crystal & symmetry & method & remark & result & measured \\
\hline
Fe2As (iron arsenide) & P4/nmm & HSE06 & - & lattice constant a 3.699 Å; lattice constant c 6.449 Å & a = 3.63, c = 5.97 Å (Cu2Sb type) \\
kesterite ZnCu2GeSe4 & - & PBEsol & - & lattice constant a 5.573 Å; lattice constant c 11.085 Å & a = 5.61 Å (X-ray diffraction) \\
corundum-type Nb2Co4O9 & - & HSEsol & - & lattice constant a 5.115 Å; lattice constant c 13.961 Å & a = 5.174, c = 14.146 Å (297 K, diffraction) \\
brannerite-type V2MgO6 & - & B3LYP & it relaxed far from the starting structure & lattice constant a 10.067 Å; lattice constant b 3.514 Å; lattice constant c 6.986 Å; cell angle β 97.82 degrees & a = 9.296, b = 3.5, c = 6.741 Å (monoclinic brannerite-type, powder XRD, on the paper's own axes) \\
jalpaite CuAg3S2 & - & r2SCANh & - & lattice constant a 8.648 Å; lattice constant c 11.890 Å & a = 8.633, c = 11.743 Å (jalpaite) \\
BaSrTi2O6 (barium strontium titanium oxide) & Fm-3m & RPBE & - & lattice constant a 8.030 Å & - \\
K & Im-3m & revPBE & - & lattice constant a 5.419 Å & a = 5.344 Å \\
wurtzite CuH & - & r2SCAN0 & - & lattice constant a 2.848 Å; lattice constant c 4.547 Å & a = 2.89, c = 4.61 Å (wurtzite, X-ray and neutron diffraction) \\
Cu2CoSnS4 & I-42m & PBEsol & - & lattice constant a 5.325 Å; lattice constant c 10.482 Å & a = 5.396 Å (tetragonal) \\
OsO4 (osmium oxide) & C2/c & HSEsol & - & lattice constant a 9.664 Å; lattice constant b 4.638 Å; lattice constant c 8.795 Å; cell angle β 116.40 degrees & - \\
CdSc2S4 (cadmium scandium sulfide) & Fd-3m & LDA & - & lattice constant a 10.559 Å & a = 10.733 Å (spinel) \\
thio-LISICON Li4GeS4 & - & rVV10 & - & lattice constant a 14.042 Å; lattice constant b 7.737 Å; lattice constant c 6.199 Å & a = 14.034, b = 7.755, c = 6.15 Å (diffraction, on the paper's own axes) \\